{"formula": "BiTaO4", "sg": "Cm", "expt.": "BiTaO4 (Pnna): volume = 13.72 Å³/atom (diffraction)", "xc": "r²SCAN", "mean atomic volume [A^3/atom]": 15.3}
{"formula": "ordered Hf0.5Ti1.5NbN3", "sg": "No. 123", "case": "Zr_{Hf} defect, 1 of 4 replaced", "xc": "r²SCAN", "remark": "doubtful", "substitution energy [eV]": 0.03}
{"formula": "Al3Pt2", "sg": "No. 164", "expt.": "formation enthalpy = -475 kJ/mol, or -0.9846 eV/atom (quoted from the de Boer and Pretorius compilations)", "xc": "rMS-RPBEl", "remark": "doubtful: it includes the strain energy of another functional's geometry", "formation energy per atom [eV atom⁻¹]": -1.06}
{"formula": "NiCdCs2F6", "sg": "No. 225", "xc": "HSE", "remark": "not the ground state", "bulk modulus B [GPa]": 67}
{"formula": "Rh2BaSb", "sg": "No. 166", "case": "(11-20) facet, 6.7-Å-thick slab", "xc": "HSE", "remark": "doubtful: it includes the strain energy of another functional's geometry", "surface energy γ [J m⁻²]": 0.99}
{"formula": "Sn4Ni2Pd", "sg": "No. 12", "case": "(001) facet, 10.1-Å-thick slab", "xc": "r2SCAN+rVV10", "surface energy γ [J m⁻²]": 1.27}
{"formula": "TaS2", "sg": "No. 166", "case": "vanadium-for-tantalum substitution, 1 of 8 replaced", "xc": "rVV10", "remark": "doubtful", "substitution energy [eV]": 0.29}
{"formula": "RhIrCa2O6", "sg": "No. 12", "xc": "r²SCAN", "average distance between Ir and its 6 nearest neighbours [Å]": 2.006, "average distance between Rh and its 6 nearest neighbours [Å]": 2.027}